| Compound | Symmetry | Case | expt. | Functional | Theoretical band gap [eV] |
|---|---|---|---|---|---|
| rhombohedral BaSrGaNbO6 | R-3m | 2 + 2 superlattice | - | r²SCAN | 3.74 |
| tetragonal CaCdSi2O6 | P4/mmm | 1 + 1 superlattice | - | HSE06 | 4.23 |
| TiRu | P4/nmm | - | TiRu (B2, Pm-3m): band gap = 0 eV (a metal, no gap) | PBEsol | 0.00 |
| cubic Al2NbVO8 | F-43m | 1 + 1 superlattice | - | r²SCAN | 3.06 |
| orthorhombic ditungsten boride | Pbcn | - | W2B (I4/mcm): band gap = 0 eV (a metal, no gap) | PBEsol | 0.00 |
| tetragonal PtMn2Ni2 | P4/m | 1 + 1 superlattice | - | MS-B86bl | 0.00 |
| rhombohedral Sc2NAs | R-3m | - | - | HSE06 | 0.00 |
| W2IrPt | Pmm2 | 3 + 3 superlattice | - | r2SCAN-L | 0.00 |
| cadmium bromide | - | 2D form, two layers, parallel, Br over a deeper Br | - | GLLB-SC | 5.19 |
| tetragonal Ir4CoPtNi2 | P-4m2 | 1 + 1 superlattice | - | MS1 | 0.00 |
| orthorhombic MgCoPtSi2 | Amm2 | 2 + 2 superlattice | - | M11-L | 0.00 |
| cubic calcium metagermanate perovskite | - | - | - | r²SCAN | 1.71 |
| trigonal LaScAg2Cd2P4 | P3m1 | 2 + 2 superlattice | - | HSE06 | 1.08 |
| GeAs | I4mm | - | GeAs (monoclinic layered, C2/m): band gap = 0.8 eV (single crystal, 77 K, scanning tunnelling spectroscopy) | HSE06 | 0.00 |
| Fe2RbSe2 | I4/mmm | - | - | r²SCAN | 0.00 |
| orthorhombic Ba2Mg4CoPt | Amm2 | 1 + 1 superlattice | - | PBEsol+DMFT | 0.00 |